Calculated properties

Experimentally, CsSmCdSe3 (Cmcm) has a density of 5.529 g/cm³ (orthorhombic, 153 K, calculated from X-ray cell). Calculations on CsSmCdSe3 [Cmcm] with PBE yield a density of 5.18 g/cm^3 and a signed distance to the hull of all other phases (positive above) of -12 meV/atom. With r²SCAN+U, we obtain for CdNiF5 [P-1] a heat of formation of -2.13 eV per atom. Calculations on LiFe2OsO6 [R3] with HSE06 yield a volume per atom of 10.3 A^3/atom. With r²SCAN, we obtain for Li6ZrWO8 [P2] a volume per atom of 9.5 A^3/atom. With HSE06, we obtain for TlLa2Cl7 [C2/m] a magnetization M of 0.00 μB per atom. Calculations on RbKIF2 [I4/mmm] with DD-RSH-CAM with spin-orbit coupling yield a calculated band gap of 3.98 eV. Calculations on LiCrVF6 [P312] with r²SCAN+U yield a heat of formation of -3.04 eV per atom. With r²SCAN, we obtain for Ca2LuNi9 [R-3m] a magnetization M of 0.22 μB per atom. With r²SCAN, we obtain for Sr3Ca3Cd2 [P4/mmm] a density of 3.17 g/cm^3, a signed distance to the hull of all other phases (positive above) of 23 meV/atom, an E_coh per atom of 1.89 eV per atom and a density of states at the Fermi level of 0.94 per eV per atom. Experiment gives MnO (fcc, Fm-3m) a Curie-Weiss temperature of -610 K. With r²SCAN+U fit to orders, we obtain for zincblende MnO (transition: Néel) a Weiss constant from a fit to ordered spin states of -1130 K and a width of the magnon spectrum from mapping the energies of magnetic orders onto a spin model of 54 meV. Calculations on CeTiB4 [Cmmm] with r²SCAN yield a volume per atom of 10.9 A^3/atom. Calculations on La2Te3 [Fddd] (no spin) with PBE yield a volume per atom of 42.1 A^3/atom. With PBE, we obtain for Ca2Zr3Ni5Sb5 [I-4m2] a magnetization M of 0.00 μB per atom. With r²SCAN+U, we obtain for double perovskite Ca2CoTeO6 a density of 5.11 g/cm^3 and a signed distance to the hull of all other phases (positive above) of -18 meV/atom. Experimentally, Cr2O3(H2O) (phase not stated) has a formation enthalpy of -358 kcal/mol (298 K). With PBE, we obtain for β-CrO2H [Pnnm] a heat of formation of -1.60 eV per atom. With r²SCAN, we obtain for Fe2CoPtN [P4/mmm] a volume per atom of 11.3 A^3/atom. With r²SCAN, we obtain for NaCrTiO4 [P2/m] a shear modulus μ of 55 GPa and a Young's modulus of elasticity of 137 GPa. With r²SCAN, we obtain for NiMn(CN)4 [Immm] a heat of formation of 0.12 eV per atom. As measured, Bi2O2Se (I4/mmm) has a formation enthalpy of -437.7 kJ/mol (298 K, temperature dependence of measured decomposition pressure). With r²SCAN+D4, we obtain for Bi2O2Se [R-3] a heat of formation of -1.05 eV per atom. With r²SCAN, we obtain for Li3PS4 [I-42m] a r2SCAN high-frequency relative permittivity of 3.92. With r²SCAN+rVV10, we obtain for LiBaP [P-6m2] a magnetization M of 0.00 μB per atom. Calculations on La5Ni2Te2 [Cmcm] with PBE yield a calculated band gap of 0.00 eV. In experiments on KBr (Fm-3m), the band gap is 7.4 eV. Calculations on rock-salt KBr [Fm-3m] with HSEsol yield a calculated band gap of 5.52 eV. With r²SCAN, we obtain for HfNiB [Pnma] a calculated band gap of 0.00 eV.